We ran MACE-MPA-0 (machine-learned potential) on trigonal Cs₂Sn₂PSb (P3m1) and found that its compression modulus is 20 GPa.
When rhombohedral Ga₃AlP₂Bi₂ (R3m) is calculated with HSE, the density of electronic states g(E) within roughly 0.2 eV on either side of the Fermi level is 0.047 states/eV per atom.
We ran DFT-LDA on trigonal Ba₂SrAs₂ (P3̄m1) (+1.5% biaxial strain in the (0001) plane) and found that its wavenumber of the lowest-lying optical phonon at the Brillouin zone centre (negative if imaginary) is 71.62 1/cm.
We ran DFT-LDA on Y2RhNi (P4/mmm) (remark: doubtful) and found that its density of electronic states g(E) within roughly 0.2 eV on either side of the Fermi level is 0.533 states/eV per atom.
When tetragonal MgCu₂SiTe₄ (I4̄2m) is calculated with GGA-PBEsol, the wavenumber of the lowest-lying optical phonon at the Brillouin zone centre (negative if imaginary) is 44.02 1/cm.
We ran rVV10 on O3-CoO₂ and found that its density of electronic states g(E) within roughly 0.4 eV on either side of the Fermi level is 0.865 states/eV per atom, its electron spin polarization in an energy window around E_F is -55.36 % and its highest spin magnetic moment among all atomic sites is 0.668 μB.
When hexagonal Zr₃Ti₃Ga₂P (P6̄2m) is calculated with PET-OMat-S (machine-learned potential), the single-crystal elastic constant C44 is 87.31 GPa, the ν_VRH is 0.260, the longitudinal sound speed in the polycrystalline material is 5.915 km/s, the isotropic aggregate V_S is 3.366 km/s and the Debye temperature from elastic constants is 425.5 K.
We ran AM05 on monoclinic In₂O₃ (C2/m) and found that its theoretical direct band gap is 0.758 eV. Experimentally, In2O3 (Ia-3) has an optical gap of 3.7 eV (roughly, the onset of strong absorption, above a weak onset, at an unstated temperature).
We ran revM11 on rhombohedral CdZn₄Se₅ (R3m) (-2.25% biaxial strain in the (0001) plane) (remark: doubtful: the k-mesh, or the interpolation on it, may be too coarse) and found that its theoretical E_g is 7.76 eV. Measurements on Cd0.2Zn0.8Se (alloy, zincblende, F-43m) find a band gap of 2.37 eV (film, 300 K, spectroscopic ellipsometry).
We ran GGA-PBEsol on tetragonal Hf₄WCr (P4/mmm) and found that its total magnetic moment per atom is 0.15 μB per atom.
We ran r2SCAN+SOC on cubic TiPdCoGa (F4̄3m) and found that its total magnetic moment per atom is 0.47 μB per atom.
When tetragonal PtNi₂Al (I4̄m2) is calculated with HSE, the total magnetic moment per atom is 0.38 μB per atom.
We ran GGA-PBEsol on Pb7Sn3 (C2/m) (on the lattice of In7Sn3) and found that its average distance from each atom to its closest neighbor is 3.221 Å and its mean distance between the lead site and the 12 closest atoms is 3.331 Å.
We ran GGA-PBEsol on tetragonal LaGa₆Pd (P4/mmm) (remark: doubtful) and found that its density of electronic states g(E) within roughly 0.2 eV on either side of the Fermi level is 0.299 states/eV per atom.
We ran r²SCAN on monoclinic GaAl₃N₄ (C2/m) and found that its shortest bond length from N to its first coordination sphere is 2.014 Å and its maximum first-shell bond length around nitrogen is 2.078 Å.
When tetragonal CdZn₂WAs₄ (I4̄2m) (on the lattice of MgZn2WAs4) is calculated with GGA-PBEsol (remark: without LO-TO splitting), the ω_max(Γ) is 274 1/cm.